Simulation summary

## Ge$_5$SiN$_8$ (I$\bar{4}$)
PET-OMat-S (machine-learned potential) results
elastic constant C44: 150.1 GPa

## NbSn3S8 (R-3m)
PBE results
elastic constant C44: 19.92 GPa
Poisson's ratio (Hill average): 0.263
longitudinal speed of sound in a polycrystal: 3.916 km/s
transverse speed of sound in a polycrystal: 2.220 km/s
elastic Debye temperature: 254.1 K

## KPd$_2$As$_2$ (P4/mmm)
PET-OMat-S (machine-learned potential) results
elastic constant C44: 32.42 GPa
Poisson's ratio (Hill average): 0.287
longitudinal speed of sound in a polycrystal: 3.902 km/s
transverse speed of sound in a polycrystal: 2.134 km/s
elastic Debye temperature: 258.3 K

## Hf6AlSiC4 (P-6m2)
PET-MAD-S 1.6 (machine-learned potential) results
elastic constant C44: 130.1 GPa
Poisson's ratio (Hill average): 0.208
longitudinal speed of sound in a polycrystal: 5.328 km/s
transverse speed of sound in a polycrystal: 3.236 km/s
elastic Debye temperature: 433.5 K

## zinc-blende TaC
PBE results
elastic constant C44: 90.29 GPa
Poisson's ratio (Hill average): 0.335
longitudinal speed of sound in a polycrystal: 5.447 km/s
transverse speed of sound in a polycrystal: 2.715 km/s
elastic Debye temperature: 377.1 K
experiment: TaC (face centered cubic, Fm-3m): Poisson's ratio = 0.24; TaC (phase not stated): Debye temperature = 489 K (powder, 7 to 273 K, bulk particles about 300 nm in size, X-ray diffraction)

## Zn2SnGeO6 (R3)
SevenNet-0 (machine-learned potential) results
elastic constant C44: 68.64 GPa
Poisson's ratio (Hill average): 0.320
longitudinal speed of sound in a polycrystal: 6.644 km/s
transverse speed of sound in a polycrystal: 3.417 km/s
elastic Debye temperature: 515.0 K

## MgZn$_2$N$_2$ (P$\bar{3}$m1)
PET-OMAD-S (machine-learned potential) results
elastic constant C44: 73.86 GPa
Poisson's ratio (Hill average): 0.308
longitudinal speed of sound in a polycrystal: 6.231 km/s
transverse speed of sound in a polycrystal: 3.284 km/s
elastic Debye temperature: 494.9 K

## B6N5P (P-6m2)
MACE-MPA-0+D3(BJ) (machine-learned potential) results
elastic constant C44: 3.30 GPa
Poisson's ratio (Hill average): 0.326

## InGaSb$_2$ (P3m1)
SevenNet-l3i5 (machine-learned potential) results
elastic constant C44: 12.09 GPa
Poisson's ratio (Hill average): 0.317
Vickers hardness (empirical estimate): 2.178 GPa
longitudinal speed of sound in a polycrystal: 3.172 km/s
transverse speed of sound in a polycrystal: 1.642 km/s
elastic Debye temperature: 170.2 K

## Ga$_3$AsSb$_2$ (I$\bar{4}$m2)
PET-OMAD-S (machine-learned potential) results
elastic constant C44: 39.43 GPa
Poisson's ratio (Hill average): 0.261
Vickers hardness (empirical estimate): 4.536 GPa
longitudinal speed of sound in a polycrystal: 4.106 km/s
transverse speed of sound in a polycrystal: 2.335 km/s
elastic Debye temperature: 259.2 K

## TiTaGe$_2$ (R$\bar{3}$m)
MACE-MPA-0 (machine-learned potential) results
elastic constant C44: 106.4 GPa
Poisson's ratio (Hill average): 0.314
longitudinal speed of sound in a polycrystal: 4.990 km/s
transverse speed of sound in a polycrystal: 2.600 km/s
elastic Debye temperature: 334.9 K

## YLuO3 (P-3m1)
PBEsol results
elastic constant C44: 93.26 GPa
Poisson's ratio (Hill average): 0.353
longitudinal speed of sound in a polycrystal: 5.311 km/s
transverse speed of sound in a polycrystal: 2.528 km/s
elastic Debye temperature: 362.8 K

## CuAgCl$_2$ (P4/mmm)
PBEsol results
elastic constant C44: 5.92 GPa
Poisson's ratio (Hill average): 0.439
longitudinal speed of sound in a polycrystal: 3.671 km/s
transverse speed of sound in a polycrystal: 1.210 km/s
elastic Debye temperature: 155.8 K

## Al$_4$Se$_3$S (P3m1)
SevenNet-0+D3(BJ) (machine-learned potential) results
elastic constant C44: 5.23 GPa

## WRhCo$_2$ (P4/mmm)
PET-OMat-S (machine-learned potential) results
elastic constant C44: 178.6 GPa
Poisson's ratio (Hill average): 0.273
longitudinal speed of sound in a polycrystal: 5.710 km/s
transverse speed of sound in a polycrystal: 3.189 km/s
elastic Debye temperature: 454.2 K

## B2 AuZn (Pm-3m)
PBEsol results
elastic constant C44: 58.13 GPa
Poisson's ratio (Hill average): 0.415
experiment: C44 = 66.6 GPa (single crystal, 0 K, resonant ultrasound spectroscopy)